Cs2SnI6 (cesium tin(IV) iodide) (Fm-3m, cubic) by r2SCAN meta-GGA => V/N 46 Å³ per atom; vs measured: volume = 43.67 Å³/atom (293 K, diffraction)